DFT results

Zn2EuAs2 [P-3m1] was studied in r2SCAN+U, where its total-energy difference between valence configurations (trivalent minus divalent) equals 1.50 eV per ion and its relative volume decrease for the 2+ → 3+ valence transition equals 4.9 %.
Within r2SCAN+rVV10, Rb<sub>3</sub>CsBr<sub>6</sub> [I4mm] is found to have a computed direct band gap of 2.49 eV.
OsNiBa<sub>2</sub>O<sub>6</sub> [P6<sub>3</sub>mc] was studied in r2SCAN, where its largest atomic magnetic moment equals 1.63 Bohr magnetons, its saturation magnetization equals 0.34 T, its abs(P(E<sub>F</sub>)) equals 100 % and its lowest energy among non-FM spin configurations, referenced to FM equals 6.4 meV per magnetic atom. Experiment gives OsNiBa2O6 (P-3m1) an ordered moment of 1.47 μB (for Ni, 5 K, neutron powder diffraction) and a saturation moment per atom of 0.071 μB (powder, 5 K, SQUID isothermal magnetization).
TiCrPb<sub>2</sub>O<sub>6</sub> [I4mm] was studied in r2SCAN, where its net magnetization equals 0.00 μ_B/atom.